DFT results

MnFe3In3GaO12 (Cmcm)
functional: r2SCAN+U
incompressibility: 192 GPa

B4Cr5 (P-4m2)
functional: r2SCAN
mass per unit volume: 6.42 g/cm3
energy relative to competing phases: 46 meV atom⁻¹
cohesive energy Ec: 5.02 eV atom⁻¹
density of states at the Fermi level: 0.54 per eV per atom

Ta2Co3Si (Cmcm)
functional: PBEsol+DMFT at 600 K with a fixed double counting, paramagnetic
band gap of the paramagnetic state from DMFT: 0.0 eV
DMFT quasiparticle mass enhancement m*/mb: 1.26
DMFT Sommerfeld coefficient Cel/T per formula unit: 18.0 mJ/(mol K²)
largest single-axis instantaneous local moment from dynamical mean-field theory: 1.45 Bohr magnetons
largest long-lived local moment of the paramagnet along a single axis from dynamical mean-field theory: 0.21 Bohr magnetons

GdLa2O4 (P6_3/mmc)
functional: r2SCAN
mass per unit volume: 6.66 g/cm3
cohesive energy Ec: 6.79 eV atom⁻¹

Cu2F6Sr (P2_1/c)
functional: r2SCAN
average volume per atom: 13.4 Å³/atom

Ca3O5Ti (P2_1), no spin
functional: r2SCAN
heat of formation: -3.25 eV atom⁻¹

CoNbO6Sn (P4_2nm)
functional: r2SCAN+U+rVV10
net spin moment: 0.00 μB per atom

BeCu2HgO5 (Cmcm)
functional: r2SCAN+rVV10
maximum magnetic moment on an individual atom: 0.33 Bohr magnetons
magnetic polarization J: 0.00 T
abs(P(EF)): 0.00 %

FeLa2Si4 (Amm2), double counting: fixed, kelvin: 600
functional: PBEsol+DMFT at 600 K with a fixed double counting, paramagnetic
band gap of the paramagnetic state from DMFT: 0.0 eV
DMFT quasiparticle mass enhancement m*/mb: 1.70
DMFT Sommerfeld coefficient Cel/T per formula unit: 25.6 mJ/(mol K²)
largest long-lived local moment of the paramagnet along a single axis from dynamical mean-field theory: 1.00 Bohr magnetons
largest single-axis instantaneous local moment from dynamical mean-field theory: 1.90 Bohr magnetons

Na2PbTc (F-43m)
functional: r2SCAN
net spin moment: 0.00 μB per atom

FNbO3Sn (Pna2_1)
functional: HSE06
average volume per atom: 14.9 Å³/atom

Ba3MgTe4 (Pnma)
functional: r2SCAN
heat of formation: -1.74 eV atom⁻¹

As2Ba3O8 (R-3m)
functional: r2SCANh
calculated band gap: 6.19 eV

Rh2SbTe6 (P-31c), no spin
functional: r2SCAN+rVV10
average volume per atom: 26.2 Å³/atom

Fe9Sn (C2/m)
functional: r2SCAN
heat of formation: 0.03 eV atom⁻¹

FeKO2 (Cc)
functional: r2SCAN+U
heat of formation: -1.80 eV atom⁻¹
observed: FeKO2 (Pbca): formation enthalpy = -691 kJ/mol (298 K, thermochemical tables)

C15 Ir2Sc (Fd-3m)
functional: r2SCAN
incompressibility: 236 GPa

Cd2Na6O8 (R3m)
functional: GW (G₀W₀@HSE06)
calculated band gap: 2.85 eV

MgRu3Sb3 (P21/c)
functional: r2SCAN+rVV10
average volume per atom: 18.8 Å³/atom

Bi2Ni4S (P1)
functional: r2SCAN+rVV10
remark: the magnetic order is undecided
net spin moment: 0.22 μB per atom

Al2O3 (Pbcn), (211) surface
functional: r2SCAN
surface formation energy: 1.84 J/m^2
observed: Al2O3 (phase not stated): mean surface energy = 0.905 J/m² (polycrystal)

GeHgLiNa (P2_1/m), (011) facet
functional: r2SCAN+rVV10
remark: perhaps lowered by a distortion
surface formation energy: 0.61 J/m^2

NaS8V4 (Cm)
functional: r2SCAN
maximum magnetic moment on an individual atom: 1.33 Bohr magnetons
magnetic polarization J: 0.22 T
abs(P(EF)): 100 %
energy change from FM to the most stable non-FM ordering: 15 meV per magnetic atom

Al3Pt2Si (Pmma), (100) facet
functional: r2SCAN
surface formation energy: 1.54 J/m^2

Ru2HfGe (Fm-3m)
functional: G₀W₀@HSE06 with spin-orbit coupling
E_inv (G0W0, negative for inverted bands): 0.46 eV
G0W0 class margin: 0.46 eV

BaCaSn (Pnma)
functional: HSE06 with spin-orbit coupling
offset of the lowest direct bandgap above the fundamental bandgap (HSE06 hybrid functional with spin–orbit interaction): 0.05 eV
SOC-induced band gap narrowing (HSE06): 0.06 eV

AgF3Ge (P2_1/c)
functional: r2SCAN+rVV10
net spin moment: 0.00 μB per atom

Fe7Nb2Ti3 (P-3m1)
functional: r2SCAN
modulus of rigidity (G): 79 GPa
Young's modulus of elasticity: 202 GPa

SbI2Cl (P-1)
functional: HSE06
calculated band gap: 2.88 eV

CaFe3RuSi4Sr (P4/nmm), (001) facet, no spin
functional: PBEsol
surface formation energy: 1.21 J/m^2

I6Li2Re (P-31m)
functional: r2SCAN
average volume per atom: 32.2 Å³/atom

Ge2Sc2Te5 (C2/m)
functional: r2SCAN+rVV10
calculated minimum direct band gap: 0.63 eV